Calculated properties

Compound; Symmetry; experiment; Method; Result
WO₃ (tungstic oxide); R3; -; r2SCAN+U; net moment 0.00 μB per atom
Nb₃O₇F; Pmmn; Nb3O7F (Cmmm): band gap 3.39 eV (powder, UV-Vis diffuse reflectance); HSE06; computed band gap 4.26 eV